{"compound": "quartz (SiO2)", "space_group": "P3121", "system": "-1% biaxial strain parallel to (0001)", "method": "GGA-PBEsol", "computed lowest direct bandgap [eV]": 6.023, "measured": "unstrained SiO2 (P42/mnm): optical gap 8.75 eV (single crystal, 290 K, optical absorption threshold)"}
{"compound": "GaBNP", "space_group": "P3m1", "system": "+2.4% biaxial strain in the (0001) plane", "method": "HSE06@PBE", "computed lowest direct bandgap [eV]": 1.198}
{"compound": "OsS2", "space_group": "Pnnm", "method": "r²SCAN", "computed lowest direct bandgap [eV]": 0.752}
{"compound": "α-BeSO4", "system": "-2% biaxial strain parallel to (001)", "method": "GGA-PBE", "computed lowest direct bandgap [eV]": 7.375}
{"compound": "Mg2Si", "space_group": "Fm-3m", "method": "B3LYP", "computed lowest direct bandgap [eV]": 3.085, "measured": "smallest direct gap 2.1 eV (fluorite, Γ15 to Γ1 transition, from optical spectra)"}
{"compound": "NaYS2", "space_group": "R-3m", "method": "GGA-PBEsol", "computed lowest direct bandgap [eV]": 2.980}
{"compound": "GaInP2", "space_group": "P-4m2", "method": "PBE0@PBE", "computed lowest direct bandgap [eV]": 2.477, "measured": "GaInP2 (alloy, F-43m): band gap 1.9 eV (295 K)"}
{"compound": "AlB3N4", "space_group": "P-43m", "method": "HSE", "computed lowest direct bandgap [eV]": 4.940}
{"compound": "ZnTe", "method": "GGA-PBE", "computed lowest direct bandgap [eV]": 1.093, "measured": "band gap 2.26 eV (bulk)"}
{"compound": "NaLi2Sb", "space_group": "Fm-3m", "method": "r2SCAN0", "computed lowest direct bandgap [eV]": 3.669}
{"compound": "zinc-blende MgSe", "space_group": "F-43m", "method": "HSE06@PBE", "computed lowest direct bandgap [eV]": 3.562, "measured": "band gap 4.05 eV (zinc blende, 300 K)"}
{"compound": "ZnO", "system": "under biaxial strain of +3.6% in the (0001) plane, other dimensions fixed", "method": "GGA-PBEsol", "computed lowest direct bandgap [eV]": 0.615, "measured": "unstrained ZnO (wurtzite, P63mc): band gap 3.44 eV (single crystal, 10 K, photoluminescence)"}
{"compound": "MgO", "system": "[110]–[001] shear strain: +4.5%", "method": "GGA-PBEsol", "computed lowest direct bandgap [eV]": 4.445, "measured": "unstrained MgO (rocksalt, Fm-3m): band gap 7.5 eV (approximate value)"}
{"compound": "Ba2GeO4", "space_group": "I4/mmm", "method": "HSE06@PBE", "computed lowest direct bandgap [eV]": 4.441}
{"compound": "GaScAl2N4", "space_group": "R-3m", "method": "GGA-PBEsol", "computed lowest direct bandgap [eV]": 2.138}
{"compound": "CaMg2Bi2", "space_group": "P-3m1", "system": "at a pressure of 4 GPa", "method": "HSE06@PBE", "computed lowest direct bandgap [eV]": 1.525}
{"compound": "NaCl", "method": "GW (G0W0@PBE)", "computed lowest direct bandgap [eV]": 8.107, "measured": "band gap 8.5 eV (NaCl structure, approximate value)"}
{"compound": "zinc-blende ZnS", "system": "+2.4% biaxial strain parallel to (001)", "method": "GGA-PBEsol", "computed lowest direct bandgap [eV]": 1.900, "measured": "unstrained ZnS (β, F-43m): band gap 3.54 eV (300 K)"}
{"compound": "Ga2AlN3", "space_group": "P3m1", "method": "PBE0@PBE", "computed lowest direct bandgap [eV]": 4.292, "measured": "Ga2AlN3 (alloy, P63mc): band gap 4.09 eV (film, photoluminescence peak)"}
{"compound": "LiBC", "space_group": "P63/mmc", "system": "at 6 GPa", "method": "HSE06@PBE", "computed lowest direct bandgap [eV]": 1.984}
{"compound": "HfSiC2", "space_group": "P3m1", "system": "in the unit cell of TiSiC2", "method": "LAK", "computed lowest direct bandgap [eV]": 1.833}
{"compound": "InAl2N3", "space_group": "P3m1", "method": "WC", "computed lowest direct bandgap [eV]": 1.154}
{"compound": "rhombohedral GeTe", "system": "under biaxial strain of +2% in the (0001) plane, other dimensions fixed", "method": "PBE0@PBE", "computed lowest direct bandgap [eV]": 1.628}
{"compound": "zinc-blende BP", "method": "PBE0", "computed lowest direct bandgap [eV]": 5.105, "measured": "BP (F-43m): smallest direct gap 4.25 eV (film, photo- and electroreflectance)"}